Calculated properties

Measurements on unstrained LiNbO3 (R3c) find a band gap of 4.09 eV (UV absorption edge). HSE06@PBE predicts that ilmenite LiNbO₃ (ε_biax = +1.2% in the (0001) plane) has a calculated bandgap energy of 5.89 eV.

HSE06@PBE predicts that rhombohedral NaLiNb₂O₆ (R3) (ε_biax = -1.2% in the (0001) plane) has a calculated bandgap energy of 5.11 eV.

DFT (PBEsol) gives hexagonal YMn₃Nb₃Ge₆ (P6mm) (+1.6% biaxial (0001) strain at constant perpendicular cell length) a calculated bandgap energy of 0.00 eV.

DFT (PBEsol) gives orthorhombic Mg₂CdO₃ (Immm) a calculated bandgap energy of 1.55 eV.

GW (G0W0@PBEsol) gives GeBi2Sb2Te7 (P3m1) (+3% biaxial strain in the (0001) plane) (remark: doubtful: the step to a band edge, which was taken from another method's bands, may not hold here) a calculated bandgap energy of 0.27 eV.

HSE03 gives orthorhombic Ga₂AlP₂As (Imm2) a calculated bandgap energy of 1.99 eV.

HSE06@PBE gives ZrOSe (F-43m) (on the lattice of ZrOS) a calculated bandgap energy of 2.34 eV.

DFT (PBEsol) gives trigonal Ti₂NbN₃ (P-3m1) (ε_biax = -1.5% in the (0001) plane) a calculated bandgap energy of 0.00 eV.

DFT (PBEsol) gives orthorhombic TaNbN₂ (Pmmn) a calculated bandgap energy of 0.00 eV.

DFT (PBE) predicts that rhombohedral LaYAl₂O₆ (R32) (ε_biax = -0.5% in the (0001) plane) has a calculated bandgap energy of 4.56 eV.

As measured, GeO2 (P3221) has a band gap of 6.6 eV (hexagonal, quartz type). TPSS gives alpha-quartz GeO₂ (P3₂21) a calculated bandgap energy of 3.63 eV.

Experimentally, SnSe2 (P-3m1) has a band gap of 1.0 eV (1T layered hexagonal (trigonal), optical absorption). HSE06 hybrid DFT predicts that 1T-SnSe₂ (P-3m1) has a calculated bandgap energy of 0.87 eV.

r²SCAN+rVV10 gives orthorhombic Mo₃SnS₈ (Pmm2) (ε_biax = +2.4% in the (010) plane) a calculated bandgap energy of 0.00 eV.

PBE0@PBE predicts that monoclinic BaSrBi₄O₁₂ (P2/m) (at the lattice parameters of BaSrSb₄O₁₂) has a calculated bandgap energy of 4.12 eV.

DFT-LDA gives hexagonal LiSnN (P6₃mc) a calculated bandgap energy of 0.88 eV.

Experimentally, ScNbO4 (monoclinic wolframite-type, P2/c) has a band gap of 4.8 eV (powder, UV-vis diffuse reflectance). r2SCAN meta-GGA gives tetragonal ScNbO₄ (P-4m2) a calculated bandgap energy of 2.27 eV.

DFT (PBE) predicts that orthorhombic TaWN₂ (Pmm2) (ε_biax = +1% in the (010) plane) has a calculated bandgap energy of 0.00 eV.

GW (G0W0@PBEsol) gives In2SeS (R3m) a calculated bandgap energy of 1.12 eV.

DFT-LDA predicts that tetragonal Pb₄SnS₃Te₂ (I4mm) (ε_biax = +3% in the (001) plane) (remark: doubtful: the gap is so narrow that the bands may be crossed or inverted) has a calculated bandgap energy of 0.12 eV.

DFT (PBE) predicts that trigonal NbSi₄C₃Ge₂ (P3m1) (under 6 GPa) has a calculated bandgap energy of 0.00 eV.

In the lab, Cs2SnBr2I4 (alloy, Fm-3m) shows a band gap of 1.4 eV (film, from diffuse reflectance spectra). HSE06@PBE gives orthorhombic Cs₂SnBr₂I₄ (Imm2) ([001] axis strained by +1.6%, remaining dimensions unchanged) a calculated bandgap energy of 1.28 eV.

DFT (PBEsol) predicts that a sheet of GeSe (+2.4% uniaxial strain along a shortest lattice vector) (remark: doubtful: the k-points may have missed a band edge, or a crossing of bands) has a calculated bandgap energy of 0.84 eV.

As measured, unstrained TiO2 (rutile, P42/mnm) has a band gap of 3.03 eV (bulk). GFN1-xTB (tight binding) gives rutile TiO₂ (ε_biax = +2.25% in the (001) plane) a calculated bandgap energy of 1.54 eV.

BLYP gives trigonal GaAlN₂ (P3m1) a calculated bandgap energy of 2.60 eV.

HSE06 hybrid DFT gives a 2D sheet of W₂Se₃Te (ε_biax = +1.6% in plane) a calculated bandgap energy of 1.73 eV.

revPBE gives AlB2N3 (P63mc) (+1% biaxial strain in the (0001) plane, other dimensions held) a calculated bandgap energy of 3.97 eV.

HSE06@PBE predicts that InGa2AlO6 (Cm) (at 3 GPa) has a calculated bandgap energy of 3.49 eV.

In experiments on unstrained CoSe2 (Pa-3), the band gap is 0 eV (a metal, no gap). DFT (PBE) predicts that pyrite-type CoSe₂ (uniaxially strained by -1% along [111]) has a calculated bandgap energy of 0.00 eV.

HSE06@PBE gives monoclinic Ga₂Al₂GeO₈ (C2/m) (uniaxially strained by -0.5% along [010]) a calculated bandgap energy of 4.89 eV.

HSE06 hybrid DFT gives trigonal In₃AlP₃As (P3m1) (uniaxially strained by +1.5% along [0001]) a calculated bandgap energy of 1.25 eV.

r2SCAN meta-GGA gives orthorhombic W₃MoSe₈ (Imm2) a calculated bandgap energy of 1.05 eV.

RPBE predicts that rhombohedral Pb₂ZrHfO₆ (R3m) has a calculated bandgap energy of 3.16 eV.